{"formula": "ZnMoTeO6", "sg": "P21212", "case": "interstitial O", "xc": "HSE06", "(2+/1+) level relative to the valence band maximum [eV]": 0.96, "(2+/1+) level's depth below the conduction band minimum [eV]": 3.17, "(1+/0) level relative to the valence band maximum [eV]": 1.06, "(1+/0) level's depth below the conduction band minimum [eV]": 3.07, "(0/2-) level relative to the valence band maximum [eV]": 2.53, "(0/2-) level's depth below the conduction band minimum [eV]": 1.60}
{"formula": "tetragonal LaVO4", "sg": "I41/amd", "case": "(110) surface, ending in 2 O over LaV, from the bulk band edges", "xc": "r2SCAN", "electron affinity (EA) [eV]": 4.22}
{"formula": "wurtzite GaN", "case": "point defect Hf(Ga)", "xc": "HSE06", "total magnetic moment in charge state +1 [μB]": 0}
{"formula": "Heusler Rh2CuSn", "sg": "Fm-3m", "case": "dilute Al solute", "xc": "r2SCAN", "remark": "it replaces Cu", "ΔH_sol at saturation [eV]": -0.15, "ΔV [Å³ per solute atom]": 1.5}
{"formula": "CoFeGe4", "sg": "Cmmm", "case": "(111) facet, outermost layer 2 Ge, subsurface FeCo", "xc": "r2SCAN", "vacuum work function [eV]": 4.30}
{"formula": "As2Se3", "sg": "P-1", "case": "point defect V(Se), Wyckoff 2i, x = 0.32, y = 0.78, z = 0.89, growth conditions giving the defect its lowest formation energy", "xc": "r2SCAN+rVV10 with HSE06 band edges", "remark": "further charges may be stable; From another starting structure this defect rearranged the whole cell, so a lower form exists, its energies are upper limits, and its levels may be wrong", "defect formation energy with EF halfway between the VBM and CBM [eV]": 0.75}
{"formula": "Sr2TiO(PO4)2", "sg": "Cc", "case": "interstitial Ti", "xc": "r2SCAN with HSE06 band edges", "remark": "further charges may be stable", "emission FWHM at 300 K for hole capture in charge state +3 [eV]": 0.71}
{"formula": "BeCdSi2P4", "sg": "I-4", "case": "(110) surface, ending in CdSiP2 over P, from the bulk band edges", "xc": "r2SCAN", "ionization potential (IP) [eV]": 5.48}
{"formula": "rock-salt CaSe", "sg": "Fm-3m", "case": "(100) surface, ending in CaSe over CaSe, from the bulk band edges", "xc": "HSE06", "electron affinity (EA) [eV]": 2.20, "experiment": "CaSe (Fm-3m): electron affinity = 2.32 eV (temperature dependence of conductivity and thermionic emission)"}
{"formula": "Ti3O3N2", "sg": "Cm", "case": "C on O's site, site 2a at 0.11 0 0.18", "xc": "r2SCAN with HSE06 band edges", "remark": "further charges may be stable", "(4+/2-) level relative to the valence band maximum [eV]": 2.11, "(4+/2-) level's depth below the conduction band minimum [eV]": 0.87}
{"formula": "TlBa2PrCu2O7", "sg": "P4/mmm", "case": "(100) surface, ending in Tl0.5Cu2O3 (out of TlCu2O4) over Ba2PrO3, from the bulk band edges", "xc": "r2SCAN", "remark": "4f levels left out", "ionization potential (IP) [eV]": 5.57}
{"formula": "Zr3GeO8", "sg": "I-42m", "case": "Sb on Ge's site", "xc": "r2SCAN with HSE06 band edges", "emission FWHM at 300 K for hole capture in charge state -1 [eV]": 0.68}
{"formula": "B8Bi2O15", "sg": "P-1", "case": "(101) facet, outermost layer B, subsurface half a plane of O, half a plane of B, half a plane of O, O and O", "xc": "r2SCAN", "perpendicular relaxation of the outermost boron atoms away from the slab's central plane [Å]": -0.53}
{"formula": "Au2CuMg2Sc2Zn", "sg": "P-4m2", "case": "(001) facet, outermost layer half a plane of AuZn, subsurface ScMg", "xc": "r2SCAN", "average surface energy [J m⁻²]": 1.45, "average tensile surface stress (τ11 + τ22)/2 [N/m]": 0.9}
{"formula": "AgAsO5Sn", "sg": "C2/c", "case": "point defect N(O), 8f (0.1, 0.21, 0.62), at equilibrium with the competing phases the host would decompose into", "xc": "r2SCAN with HSE06 band edges", "E_form at the VBM (q = +1) [eV]": 3.15, "E_form at the VBM (q = 0) [eV]": 3.75, "E_form at the VBM (q = -1) [eV]": 5.28}
{"formula": "BMg3N3", "sg": "P4/mmm", "case": "(211) facet, outermost layer half a plane of Mg, subsurface Mg and N", "xc": "r2SCAN", "computed Eg(surface) [eV]": 0.67}